In the lab, Co1 Ge3 La1 (I4mm) shows a volume of 18.67 Å³/atom (diffraction). Co1 Ge3 La1 in I4mm, no. 107 was studied in revPBE+D3, where its V/N equals 18.0 A^3/atom.

As measured, FeCr2S4 (Fd-3m) has a volume of 17.83 Å³/atom (diffraction). Within PBEsol, spinel FeCr2S4 in Fd-3m, no. 227 is found to have a V/N of 16.3 A^3/atom.

In experiments on Ni3V2O8 (Cmce), the volume is 10.65 Å³/atom (diffraction). Within RPBE, Ni3V2O8 in Cmce is found to have a V/N of 11.2 A^3/atom.

In experiments on V (Im-3m), the volume is 13.86 Å³/atom (diffraction). Within PBE0, body-centered cubic V is found to have a V/N of 13.2 A^3/atom.

As measured, Cu3VS4 (P-43m) has a volume of 19.59 Å³/atom (diffraction). Within MS2, sulvanite (Cu3VS4) is found to have a V/N of 19.3 A^3/atom.

Experimentally, CuInTe2 (I-42d) has a volume of 29.33 Å³/atom (diffraction). chalcopyrite CuInTe2 was studied in HSE06, where its V/N equals 30.6 A^3/atom.

As measured, Bi2 O6 W1 (Pca21) has a volume of 13.55 Å³/atom (diffraction). Within PBE+D3, Bi2 O6 W1 in Pca21, no. 29 is found to have a V/N of 13.9 A^3/atom.

In the lab, AgTaO3 (R3c) shows a volume of 12.10 Å³/atom (diffraction). Within r2SCAN+rVV10, AgTaO3 in R3c is found to have a V/N of 12.0 A^3/atom.

When NbO2 (I41/a) is measured, the volume is 11.71 Å³/atom (diffraction). Within HSE06+D3, α-NbO2 in I41/a is found to have a V/N of 11.4 A^3/atom.

Experiment gives Cd1 I6 Tl4 (P4/mnc) a volume of 37.16 Å³/atom (293 K, diffraction). Cd1 I6 Tl4 in P4/mnc, no. 128 was studied in vdW-DF-cx, where its V/N equals 35.6 A^3/atom.

Experiment gives ZrW2O8 (P213) a volume of 17.44 Å³/atom (diffraction). alpha-ZrW2O8 was studied in LDA, where its V/N equals 17.2 A^3/atom.

Measurements on ZrNi (Cmcm) find a volume of 16.65 Å³/atom (diffraction). Within rVV10, B33 ZrNi in Cmcm, no. 63 is found to have a V/N of 17.1 A^3/atom.